compound & symmetry & case & theory & result & lab value \\
\hline
YScZnIn & P42/mmc & - & r²SCAN & cell volume per atom 23 A^3/atom & - \\
orthorhombic aluminum tetraoxycarbide & Cmc2$_1$ & - & PET-OMat-S (machine-learned potential) & cell volume per atom 13 A^3/atom & volume 12.46 Å³/atom (diffraction) \\
monoclinic ordered ZrSe$_{0.75}$S$_{0.25}$ & C2 & - & GGA-PBEsol & B$_0$ 138 GPa & - \\
tetragonal BaSrMg$_2$Si$_2$ & P4mm & uniaxial [100] strain of -1.2% & SCAN & calculated VBM–CBM gap 0.0 eV & - \\